the hafnium zirconium selenide Hf₂ZrSe₆ (space group C2/m) was studied in DFT (LDA) (remark: doubtful: it includes the strain energy of another functional's geometry), where its enthalpy of formation equals -1.33 eV per atom.

The (010) surface of Hf₂ZrCN₂ (space group Imm2) (thickness t = 4.6 Å) was studied in PET-OMAD-S (machine-learned potential), where its specific surface energy equals 1.61 J m⁻².

Within rev-vdW-DF2, the tin lead oxide SnPb₃O₄ (space group I4mm) is found to have a directionally averaged hole effective mass (harmonic mean) of 2.899 m0.

The (010) surface of α-stannous sulfide (space group Pnma) (thickness t = 6.0 Å) was studied in optB86b-vdW, where its IP equals 5.31 eV. In experiments on SnS (Pnma), the ionisation energy is 4.71 eV (single crystal, 300 K, XPS).

Within DFT (LDA), a (110) thin film of ruthenium monoaluminide (t ≈ 12 Å, outermost Al atoms replaced with Zr) is found to have a workfunction of 4.63 eV.

Al substituting for Ge (site 2 of 2) in Ge3N4 (space group P31c) (1 in 12) was studied in DFT (LDA) (remark: doubtful: the moment doesn't fit the electron count, so bands are partly filled on this k-mesh), where its net spin magnetic moment per cell equals 0.502 Bohr magnetons and its largest local magnetic moment (spin contribution) equals 0.129 Bohr magnetons.

The (110) surface of rock-salt zinc monoxide (thickness t = 6.0 Å) was studied in hybrid DFT (HSE06), where its calculated minimum direct band gap equals 1.547 eV. As measured, bulk ZnO (P63mc) has a band gap of 3.4 eV.

The (001) surface of rutile SnO2 (space group P42/mnm) (8.0 Å film) was studied in PBE0@PBE, where its E_vac − E_CBM equals 5.37 eV. Experimentally, SnO2 (P42/mnm) has an electron affinity of 4.9 eV.

The (010) surface of BaIn₂Al₂ intermetallic (space group Imm2) (thickness t = 9.5 Å) was studied in DFT (PBEsol), where its workfunction equals 3.67 eV.

The (010) surface of titanium monosilicide (space group Cmmm) (thickness t = 6.2 Å) was studied in r2SCAN+rVV10 (remark: doubtful: it includes the strain energy of another functional's geometry), where its specific surface energy equals 1.36 J m⁻².

Within DFT (PBE), the point defect Zn(Co) in indium cobalt oxide InCoO₃ (space group P6₃/mmc) (1/6 substitution) is found to have a DOS near E_F (about ±0.4 eV) of 0.556 states/eV per atom, a spin polarization around the Fermi energy of -63.00 %, a net spin magnetic moment per cell of 8.464 Bohr magnetons and a largest local magnetic moment (spin contribution) of 1.442 Bohr magnetons.

A (100) thin film of ordered Zr₀.₅Ti₀.₅Si (around 10 Å in thickness, indices relative to the ordered structure's axes, outermost Zr exchanged for Nb) was studied in DFT (PBE), where its DOS near E_F (about ±0.2 eV) equals 0.537 states/eV per atom.